First-principles data

In3GaN4 in P-43m (-0.75% biaxial strain in the (001) plane) was studied in PET-OMat-S+D3(BJ) (machine-learned potential), where its V/N equals 14.5 Å³ per atom.

Al3P2As in P3m1, #156 (+0.75% biaxial strain in the (10-10) plane) was studied in GFN1-xTB (tight binding), where its V/N equals 21.7 Å³ per atom.

BaAu2Se2 in I4/mmm, #139 was studied in PET-OMat-S (machine-learned potential), where its V/N equals 25.1 Å³ per atom.

Within MACE-MPA-0 (machine-learned potential), KLaSn2O6 in P4/mmm (+0.8% biaxial strain in the (001) plane) is found to have a V/N of 14.0 Å³ per atom.

AlSi2S6 in C222 was studied in MACE-MPA-0 (machine-learned potential) (remark: doubtful: it relaxed to a cell whose proportions differ from the given one's by over 8%), where its V/N equals 28.6 Å³ per atom.

WSSe in P-6m2 (at 1.5 GPa) was studied in GFN1-xTB (tight binding), where its V/N equals 17.5 Å³ per atom.

Within PET-OMat-S (machine-learned potential), Na3Cr3GeO8 in P2/m, #10 (+2% uniaxial strain along [010]) is found to have a V/N of 11.5 Å³ per atom.

Within PBEsol, Ge3SiO8 in P2/m, #10 is found to have a V/N of 9.0 Å³ per atom.

HfMo2 in Fd-3m, #227 (-0.5% uniaxial strain along [110]) was studied in r²SCAN, where its V/N equals 17.9 Å³ per atom. Measurements on unstrained HfMo2 (Fd-3m) find a volume of 17.90 Å³/atom (diffraction).

Ca2GaTaN4 in P4mm was studied in MACE-MPA-0+D3(BJ) (machine-learned potential), where its V/N equals 13.8 Å³ per atom.

GeSnCSe in R3m (at 2 GPa) was studied in optB88-vdW, where its V/N equals 19.7 Å³ per atom.

Within PET-OMat-S+D3(BJ) (machine-learned potential), HfSnCl8 in P2, #3 is found to have a V/N of 27.6 Å³ per atom.

Within PET-OMat-S (machine-learned potential), Ti2Nb3CrN6 in P3m1 (-2% uniaxial strain along [11-20]) is found to have a V/N of 10.1 Å³ per atom.

TiW3 in C2/m, #12 (+1% uniaxial strain along [010]) was studied in PBEsol, where its V/N equals 15.6 Å³ per atom.

Within PET-OMAD-S (machine-learned potential), GaAlN2 in P4/mmm, #123 (-2% uniaxial strain along [001]) is found to have a V/N of 8.8 Å³ per atom.

Within PBEsol, stannite Cu2CdSiTe4 in I-42m (at 4 GPa) is found to have a V/N of 25.6 Å³ per atom.